Formula & Symmetry & System & Functional & Remark & Volume per atom [A^3/atom] & lab value \\
\hline
Sb$_{2}$PTe$_{3}$ & Cm & under uniaxial strain of -0.5% in the [001] direction & rVV10 & - & 31.6 & - \\
RhFeNi2O6 & R3 & R3 order with 75% unlike pairs & SevenNet-0 (machine-learned potential) & - & 10.5 & - \\
B$_{2}$Sc$_{3}$N$_{4}$P & I$\bar{4}$m2 & - & r²SCAN & - & 12.1 & - \\
Zn$_{2}$KCsP$_{2}$ & P$\bar{3}$m1 & - & HSE06 & - & 26.7 & - \\
Sn$_{4}$CuAu$_{2}$ & C2/m & under 1 GPa & MACE-MPA-0 (machine-learned potential) & - & 22.3 & - \\
α-CF$_{4}$ & - & - & HSE06+D3 & doubtful: two programs disagree under rVV10 & 13.4 & volume 13.32 Å³/atom (diffraction) \\
Sn$_{3}$HfO$_{8}$ & Cmmm & -0.75% biaxial strain parallel to (100) & GGA-PBEsol & - & 12.1 & - \\
InAl5As4P2 & P3m1 & at 6 GPa & GFN1-xTB (tight binding) & - & 20.7 & - \\
ZrHf$_{3}$S$_{8}$ & R$\bar{3}$m & under uniaxial strain of +1.2% in the [1$\bar{1}$00] direction & r2SCAN+D3(BJ) & - & 23.0 & - \\
tetragonal HgO & - & - & LDA & - & 13.7 & HgO (Imm2): volume 16.13 Å³/atom (diffraction) \\
Zn$_{4}$SSe$_{2}$Te & Pmm2 & under 4 GPa & PET-MAD-S 1.6 (machine-learned potential) & - & 21.9 & - \\
Bi$_{2}$Na$_{3}$Cs$_{3}$ & P3m1 & - & PET-OMAD-S (machine-learned potential) & - & 43.6 & - \\